Computed values

At the DFT (PBEsol) level, tetragonal KScTi<sub>2</sub>O<sub>6</sub> in I-42m, No. 121 (under 6 GPa) shows a volumetric strain of -2.921 %.

According to SCAN, monoclinic ordered Ge<sub>1.5</sub>Si<sub>1.5</sub>N<sub>4</sub> in Pm, No. 6 has a hole effective mass (harmonic mean over directions) of 1.283 mₑ.

According to DFT (LDA), orthorhombic ordered Ba<sub>0.5</sub>Sr<sub>0.5</sub>Zr<sub>0.5</sub>Ti<sub>0.5</sub>O<sub>3</sub> in Pmm2, No. 25 (remark: doubtful) has a hole effective mass (harmonic mean over directions) of 1.248 mₑ.

At the PET-OMat-S+D3(BJ) (machine-learned potential) level, rhombohedral ordered Sc<sub>0.5</sub>In<sub>0.5</sub>N in R-3m, No. 166 shows a cell volume per atom of 12 A^3/atom.

According to MACE-MPA-0 (machine-learned potential), CoNiF4 in Cmmm has a VRH shear modulus G of 40.29 GPa and a VRH Young's modulus of 105.9 GPa.

According to DFT (PBEsol), rhombohedral YSc<sub>2</sub>Al<sub>2</sub>N<sub>5</sub> in R-3m, No. 166 has an electron band mass of 0.30 mₑ.

According to rSCAN, w-InN has a cell volume per atom of 15 A^3/atom. As measured, it has a volume of 15.39 Å³/atom (diffraction).

According to revPBE+U, rhombohedral AgCrTe<sub>2</sub> in R3m, No. 160 (under biaxial strain of +3% in the (0001) plane) has a calculated energy gap of 0.0 eV.

According to DFT (PBEsol), RuWO5 in Amm2 (+0.75% biaxial strain in the (100) plane) has a longest O bond length in the first coordination shell of 2.102 Å and an out-of-plane strain ε<sub>⊥</sub> for the (100) orientation of -0.082 %.

According to GW (G₀W₀@PBE), rhombohedral ScGaO<sub>3</sub> in R3c, No. 161 has a calculated energy gap of 5.2 eV.

According to PBE+D3(BJ), hexagonal NbWS<sub>4</sub> in P-6m2, No. 187 (under biaxial strain of +1% in the (0001) plane) has a length of lattice vector a of 3.259 Å, a unit cell dimension c of 11.98 Å, a density ρ of 6.102 g/cm³, a mean nearest-neighbour (NN) spacing of 2.443 Å, a minimum distance from W to its nearest neighbors of 2.429 Å and a longest W bond length in the first coordination shell of 2.429 Å.

At the PET-MAD-S 1.6 (machine-learned potential) level, orthorhombic AuAgSe in Pmmm, No. 47 (under 15 GPa) shows a cell volume per atom of 20 A^3/atom.

At the DFT (r2SCAN) level, ZrTaWN3 in P3m1 (at 5 GPa) shows a cell volume per atom of 11 A^3/atom.

According to PET-OMat-S (machine-learned potential), tetragonal B<sub>2</sub>SbAs in P-4m2, No. 115 (fixed B<sub>2</sub>SbP cell) has a bulk modulus of 153 GPa.

At the DFT (LDA) level, alpha-Ti in P63/mmc shows a length of lattice vector a of 2.864 Å, a unit cell dimension c of 4.527 Å, a density ρ of 4.944 g/cm³, a mean nearest-neighbour (NN) spacing of 2.803 Å, a minimum distance from Ti to its nearest neighbors of 2.803 Å and a longest Ti bond length in the first coordination shell of 2.864 Å. When it is measured, a = 2.95, c = 4.67 Å (hcp) and the density is 4.54 g/cm³ (hexagonal).

According to PBEsol+D3(BJ), trigonal ordered In<sub>0.75</sub>Al<sub>0.25</sub>P<sub>0.875</sub>As<sub>0.125</sub> in P3m1, No. 156 has an electron band mass of 0.08 mₑ.